Calculated properties

Q: What does PBEsol+D3 give for PbSiGe₆ (Amm2, orthorhombic) (-0.8% uniaxial deformation along [010])?
A: The V/N is 24.2 Å³/atom.

Q: What does vdW-DF2 give for PbS (Cmcm, orthorhombic)?
A: The V/N is 30.8 Å³/atom.
Experiment gives PbS (Fm-3m) a volume of 25.86 Å³/atom (120 K, diffraction).

Q: What does SevenNet-l3i5 (machine-learned potential) give for NbHfSi₂O₈ (P2, monoclinic)?
A: The V/N is 11.1 Å³/atom.

Task: estimate the PBE+D3(BJ) result for trigonal Se.
Answer: V/N 24.4 Å³/atom
Measurements on it find a volume of 27.26 Å³/atom (diffraction).

Task: estimate the PET-OMat-S (machine-learned potential) result for L12 Pt₃Lu.
Answer: V/N 16.9 Å³/atom
As measured, it has a volume of 16.33 Å³/atom (diffraction).

Q: What does DFT (PBEsol) give for GaScN₂ (P4/mmm, tetragonal)?
A: The V/N is 10.5 Å³/atom.

Q: What does rVV10 give for tetradymite-type Sb₂SeTe₂ (+2.25% isotropic strain within the (0001) plane)?
A: The V/N is 32.7 Å³/atom.
When unstrained Sb2SeTe2 (R-3m) is measured, the volume is 30.32 Å³/atom (302 K, diffraction).

Q: What does r2SCAN meta-GGA give for CsCl-type MgY?
A: The V/N is 27.8 Å³/atom.
Experimentally, MgY (Pm-3m) has a volume of 27.65 Å³/atom (diffraction).